First-principles data

Formula	Symmetry	Case	experiment	Theory	Mean atomic volume [A^3/atom]
TiHfSrBaO6	Pmmm	-	-	GGA-PBEsol	13.1
Bi2Na2O3Se	Imm2	-	-	PBE+D3(BJ)	20.8
Cd4SSeTe2	Pm	at 1 GPa	-	MACE-MPA-0 (machine-learned potential)	31.3
indium gallium phosphide InGaP2	P3m1	+2% uniaxial strain parallel to [0001]	-	GFN1-xTB (tight binding)	24.4
Pb8SSe3Te4	C2/m	-	-	optB88-vdW	33.0
yttrium scandium aluminum oxide Y2ScAlO6	P4/mmm	-	-	GGA-PBE	11.5
zinc cadmium oxide ZnCdO2	P4/mmm	-	-	DFT-LDA	11.2
intermetallic LuAu3Al7	R-3c	+1% uniaxial strain parallel to [11-20]	unstrained LuAu3Al7 (R-3c): volume = 17.52 Å³/atom (diffraction)	PET-OMat-S (machine-learned potential)	18.0
Sn2CGe	R3m	-	-	MACE-MPA-0 (machine-learned potential)	22.2
copper tin oxide CuSn3O4	P4mm	under biaxial strain of +0.8% in the (001) plane	-	r²SCAN+D3(BJ)	16.5
chromium selenide CrSe2	P63/mmc	under biaxial strain of -1% in the (0001) plane	-	r²SCAN+rVV10	18.7
GeSSe	P3m1	-	-	PBE+D3(BJ)	20.8